formula	space group	system	functional	remark	result	experiment
Co$_6$TaSi$_4$	P$\bar{6}$m2, #187	-	PET-OMat-S (machine-learned potential)	-	bulk elastic modulus 217 GPa	-
RhCu2Al3	P-3m1	-	PBEsol+DMFT	-	maximum dynamically screened moment of a d shell in the paramagnetic state 0.000 Bohr magnetons; highest instantaneous on-site magnetic moment of the d electrons 1.062 Bohr magnetons; quasiparticle mass enhancement 1.019	-
B2 TiPt	-	-	DFT (r2SCAN)	-	cell volume per atom 15.8 A^3/atom	volume = 16.26 Å³/atom (diffraction)
Zr$_2$PtNi	Amm2, #38	-	GAM	doubtful: it relaxed to a cell whose proportions differ from the given one's by over 8%	D(E) averaged from about 0.2 eV below to about 0.2 eV above E$_F$ 1.022 states/eV per atom; average v$_F$ 2.193 10⁵ m/s	-
Co₂NiIrAl₄	Pmm2, #25	-	MACE-MPA-0 (machine-learned potential)	-	polycrystalline shear modulus in the Voigt-Reuss-Hill approximation 94.95 GPa; Young's modulus (Voigt–Reuss–Hill average) 245.7 GPa; ν$_{VRH}$ 0.294; longitudinal wave velocity of the polycrystalline aggregate 6.367 km/s; transverse wave speed c$_T$ in a polycrystalline solid 3.439 km/s; θ$_D$ from elastic constants 494.7 K	-
Ruddlesden-Popper Ba$_2$ZrO$_4$	I4/mmm, #139	under uniaxial strain of +1% in the [001] direction	PET-MAD-S 1.6 (machine-learned potential)	-	E$_{strained}$ − E$_{unstrained}$ 0.835 meV per atom; axial stress under uniaxial loading (tensile positive) 1.565 GPa	-
Pd2NiSn4	R-3m	+3% uniaxial strain along [1-100]	HISS	-	cell volume per atom 20.0 A^3/atom	-
CSe	Pnma, #62	-	r2SCAN+rVV10	-	cell volume per atom 26.6 A^3/atom	-
Ti$_2$ZrC	P6$_3$/mmc, #194	-	DFT (r2SCAN)	-	bulk elastic modulus 127 GPa	-
Ge$_3$Si$_4$C$_3$	R3m, #160	-	BLYP	-	D(E) averaged from about 0.2 eV below to about 0.2 eV above E$_F$ 0.191 states/eV per atom	-
Sn3Zn2CdS3Se3	Cm	-	hybrid DFT (HSE06)	-	calculated energy gap 1.08 eV	-
Hf$_2$ZrNi$_4$Si$_4$	Immm, #71	-	MACE-MPA-0 (machine-learned potential)	-	min. optical phonon freq. at Γ (imag. as negative) 78.61 1/cm	-